Simulation summary

Ta2MoC2Si (I4mm) was studied in HSE06, where its volume equals 13.3 Å³/atom.
Within B3LYP, YCuSnSe2S (Cc) (+2.4% biaxial strain in the (100) plane, other dimensions held) is found to have a theoretical band gap of 2.44 eV.
chalcopyrite LiInSe2 (I-42d) was studied in HSE06, where its volume equals 26.3 Å³/atom.
Within r²SCAN+SOC, MoAl (Cmcm) is found to have a density of states within about 0.2 eV of the Fermi level of 0.673 states/eV per atom and a mean Fermi velocity of 3.744 10⁵ m/s.
Within PBE0, tetragonal yttrium orthoniobate (+2.4% biaxial strain in the (001) plane, other dimensions held) is found to have a theoretical band gap of 6.18 eV. When unstrained YNbO4 (C2/c) is measured, the band gap is 4.1 eV (powder, absorption edge and luminescence excitation).
Within r2SCAN, Ba2Sc2P2C (I4/mmm) is found to have a lowest optical phonon at the zone centre (negative if imaginary) of 75.08 cm⁻¹.
Sc3Zr2TiCo6 (Cmmm) (-1.2% biaxial strain in the (001) plane) was studied in PBEsol, where its volume equals 14.5 Å³/atom.
Within r²SCAN+SOC, YAgZnAl2 (I4mm) is found to have a volume of 19.0 Å³/atom.
Within LDA, 3R-tantalum(IV) selenide (R3m) is found to have a density of states within about 0.2 eV of the Fermi level of 0.817 states/eV per atom and a mean Fermi velocity of 2.643 10⁵ m/s.
CaMnS2O8 (C2/m) was studied in AM05+U+SOC, where its theoretical band gap equals 4.96 eV.
Within r2SCAN, ordered ScGa0.5Al1.5 (R-3m) is found to have a density of states within about 0.2 eV of the Fermi level of 0.522 states/eV per atom, a Drude plasma energy (mean over directions) of 4.127 eV, a Drude plasma energy (in the basal plane) of 4.134 eV, a Drude plasma energy (along c) of 4.113 eV, a resistivity times mean free path, ρλ (mean over directions) of 14.23 10⁻¹⁶ Ω m² and a resistivity times mean free path, ρλ (in the basal plane) of 14.29 10⁻¹⁶ Ω m².
Hf2AgIn (P4/mmm) was studied in WC, where its volume equals 19.8 Å³/atom.